{"formula": "Sc4In2AsTe", "sg": "Cmmm", "xc": "HSE06", "volume per atom [Å³/atom]": 24.2}
{"formula": "Ni2La2SiP", "sg": "P-6m2", "xc": "PBEsol", "volume per atom [Å³/atom]": 19.2}
{"formula": "BaMgZn2Ga2", "sg": "P-3m1", "xc": "PET-OMat-S (machine-learned potential)", "volume per atom [Å³/atom]": 22.9}
{"formula": "Ti-Co-Pb compound Ti2CoPb", "sg": "F-43m", "xc": "WC", "volume per atom [Å³/atom]": 16.1}
{"formula": "RbCsBr2F2", "sg": "I4mm", "case": "at 4 GPa", "xc": "r2SCAN", "volume per atom [Å³/atom]": 25.2}
{"formula": "AlInPSb", "sg": "P21/m", "xc": "PBEsol", "volume per atom [Å³/atom]": 22.1}
{"formula": "Ba4AsP11", "sg": "P1", "xc": "PET-OMat-S (machine-learned potential)", "volume per atom [Å³/atom]": 26.1}
{"formula": "AgInSe2", "sg": "R-3m", "case": "-1.5% biaxial strain in the (11-20) plane", "xc": "PBEsol", "volume per atom [Å³/atom]": 21.3, "measured": "unstrained AgInSe2 (I-42d): volume 27.27 Å³/atom (diffraction)"}
{"formula": "GaK2O2F", "sg": "P-3m1", "xc": "BEEF-vdW", "volume per atom [Å³/atom]": 14.5}
{"formula": "titanium molybdenum aluminum nitride Ti2MoAlN2", "sg": "Imm2", "case": "at 16 GPa", "xc": "r2SCAN", "volume per atom [Å³/atom]": 11.2}
{"formula": "D019 Rh3Mo", "sg": "P63/mmc", "xc": "r2SCAN", "volume per atom [Å³/atom]": 14.0, "measured": "volume 14.02 Å³/atom (diffraction)"}
{"formula": "tantalum disilicide (TaSi2)", "sg": "Cmcm", "xc": "r2SCAN", "volume per atom [Å³/atom]": 14.9, "measured": "TaSi2 (P6422): volume 14.47 Å³/atom (diffraction)"}
{"formula": "SnPb2MgSe2S2", "sg": "P2/m", "xc": "BLYP", "volume per atom [Å³/atom]": 27.5}
{"formula": "tin germanide SnGe3", "sg": "Pmn21", "xc": "PET-OMat-S (machine-learned potential)", "volume per atom [Å³/atom]": 26.9}
{"formula": "Te4Sb3AsCl4", "sg": "Cm", "case": "-3% biaxial strain in the (001) plane", "xc": "rVV10", "volume per atom [Å³/atom]": 30.7}
{"formula": "Al4In2AsP3Sb2", "sg": "C2", "xc": "HSE06", "volume per atom [Å³/atom]": 25.2}
{"formula": "strontium copper germanide SrCuGe", "sg": "P63/mmc", "case": "(11-20) plane strained biaxially by +1.6%", "xc": "PET-MAD-S 1.6 (machine-learned potential)", "volume per atom [Å³/atom]": 23.7}
{"formula": "KRb2TeH", "sg": "P4/mmm", "case": "+2% strain applied along the [100] axis", "xc": "SevenNet-l3i5 (machine-learned potential)", "volume per atom [Å³/atom]": 36.3}
{"formula": "Ca-Al-Cd compound Ca3Al4Cd2", "sg": "P-62m", "xc": "PBEsol", "volume per atom [Å³/atom]": 22.8}
{"formula": "zinc gallium oxide Zn2Ga2O5", "sg": "R3m", "xc": "PBEsol", "volume per atom [Å³/atom]": 10.9}
{"formula": "gadolinium zirconium oxide Gd3ZrO", "sg": "P-4m2", "xc": "PBEsol", "volume per atom [Å³/atom]": 22.1}
{"formula": "Pb5C4Ge", "sg": "I-4m2", "case": "(001) plane strained biaxially by -0.5%", "xc": "PET-OMat-S (machine-learned potential)", "volume per atom [Å³/atom]": 21.6}
{"formula": "sodium gallium arsenide NaGaAs", "sg": "C2/m", "xc": "r2SCAN", "volume per atom [Å³/atom]": 23.2}
{"formula": "Ta-Cr compound Ta5Cr", "sg": "P4/mmm", "xc": "HSEsol", "volume per atom [Å³/atom]": 16.6}
{"formula": "Zr-Cu-Hg compound Zr2CuHg", "sg": "P4/mmm", "xc": "HSE06", "volume per atom [Å³/atom]": 19.2}
{"formula": "Lu4Ir2AgAuC2", "sg": "I4/mmm", "xc": "MACE-MPA-0 (machine-learned potential)", "volume per atom [Å³/atom]": 18.2}
{"formula": "sodium silver lithium antimonide NaAgLiSb", "sg": "P63mc", "case": "(0001) plane strained biaxially by +0.5%", "xc": "r2SCAN", "volume per atom [Å³/atom]": 22.2}
{"formula": "Ga2AgSbTe2", "sg": "I-4m2", "xc": "LDA", "volume per atom [Å³/atom]": 29.0}
{"formula": "Mo-Ru-Ir-Al compound Mo2RuIr5Al4", "sg": "I4/mmm", "case": "-0.8% strain applied along the [100] axis", "xc": "PET-MAD-S 1.6 (machine-learned potential)", "volume per atom [Å³/atom]": 13.9}
{"formula": "Y3LaO4Br2I2", "sg": "I4mm", "xc": "rVV10", "volume per atom [Å³/atom]": 23.0}
{"formula": "copper cobalt palladium arsenide CuCoPd2As2", "sg": "P-4m2", "xc": "PBEsol", "volume per atom [Å³/atom]": 14.0}
{"formula": "hafnium zirconium molybdenum nitride Hf3ZrMo2N6", "sg": "P-6m2", "xc": "r2SCAN", "volume per atom [Å³/atom]": 11.1}